Q: What does AM05 give for AlIn₅P₆ in #8?
A: The m_e* is 0.07 m_0.

Task: estimate the PBE result for LaMnSbO in #129 (at the lattice parameters of LaZnSbO).
Answer: average nearest-neighbour interatomic distance 2.561 angstrom and Mn-site bond length averaged over the 8 nearest neighbours 2.855 angstrom

Task: estimate the PBE+D3(BJ) result for MgCdPI in #156.
Answer: volume per atom 30.5 A^3/atom

Q: What does HSE06@PBE give for In2AlGaO6 in Cm (-0.8% biaxial strain in the (001) plane)?
A: The calculated energy gap is 3.30 eV.

Task: estimate the MACE-MPA-0 (machine-learned potential) result for Ta2TiCN2 in Pm.
Answer: volume per atom 11.4 A^3/atom

Task: estimate the PBEsol result for gallium monophosphide in #166 (+1% biaxial strain parallel to (112̄0)).
Answer: frequency of the lowest Γ-point optical mode (negative values denote imaginary frequencies) 71.26 cm-1

Task: estimate the r2SCAN+rVV10 result for ScNbPSe2 in R3m.
Answer: density of states N(E) averaged over approximately E_F ± 0.2 eV 0.406 states/eV per atom

Task: estimate the PET-OMat-S (machine-learned potential) result for FeCoB in #46.
Answer: bulk modulus B 241 GPa

Task: estimate the PBEsol result for SiGe in #6 (uniaxial [001] strain of -2%).
Answer: volume per atom 21.2 A^3/atom

Task: estimate the vdW-DF-C09 result for RuWO5 in I4mm.
Answer: density of states N(E) averaged over approximately E_F ± 0.4 eV 0.595 states/eV per atom, spin polarization near E_F -0.35 % and largest local spin magnetic moment μ_spin 0.032 Bohr magnetons

Q: What does optB86b-vdW give for Ti in Im-3m?
A: The volume per atom is 16.7 A^3/atom.
Experiment gives it a volume of 17.68 Å³/atom (298 K, diffraction).

Q: What does PET-OMat-S (machine-learned potential) give for TiTa₆ in #148 (+0.75% biaxial strain parallel to (0001))?
A: The strain energy is 1.081 meV/atom and the avg. in-plane stress (+ = tension) is 1.269 GPa.

Q: What does WC give for VCrB₇C in #6 (+0.75% biaxial strain parallel to (001))?
A: The density of states N(E) averaged over approximately E_F ± 0.2 eV is 0.132 states/eV per atom, the strain energy is 1.780 meV/atom and the avg. in-plane stress (+ = tension) is 4.683 GPa.

Task: estimate the PBE result for hexagonal ferrous telluride in #194.
Answer: crystal density 8.196 g/cc, average nearest-neighbour interatomic distance 2.613 angstrom, unit-cell parameter a 4.116 angstrom, lattice parameter c 5.065 angstrom and Fe-site bond length averaged over the 8 nearest neighbours 2.653 angstrom
Experimentally, it has a = 3.8, c = 5.65 Å (NiAs type, composition may deviate from nominal). Experimentally, FeTe (tetragonal, P4/nmm) has a density of 6.8 g/cm³ (298 K).

Q: What does PET-OMAD-S (machine-learned potential) give for potassium chloropalladite in #123 (+3.6% biaxial strain parallel to (100))?
A: The volume per atom is 30.2 A^3/atom.
Measurements on unstrained K2PdCl4 (P4/mmm) find a volume of 28.77 Å³/atom (diffraction).

Q: What does PBEsol give for Sc₆InAlN₈ in #111?
A: The volume per atom is 13.9 A^3/atom.